Calculated properties

When orthorhombic Cu2MnSn(001) surface in Cmcm (6.5 Å film) is calculated with r2SCAN meta-GGA (remark: doubtful), the spin polarisation near the Fermi level is -2.99 %.
We ran DFT (PBEsol) on Cr3Si-type Mo3Pt and found that its volume is 15.2 Å³/atom. As measured, it has a volume of 15.50 Å³/atom (diffraction).
When hexagonal HfWN2 in P-6m2 is calculated with DFT-LDA (remark: doubtful: it includes the strain energy of another functional's geometry), the formation energy is -1.15 eV/atom.
When Pt2GeSi in Pmma is calculated with PET-OMAD-S (machine-learned potential) (remark: without LO-TO splitting), the highest zone-center phonon frequency is 340 cm-1.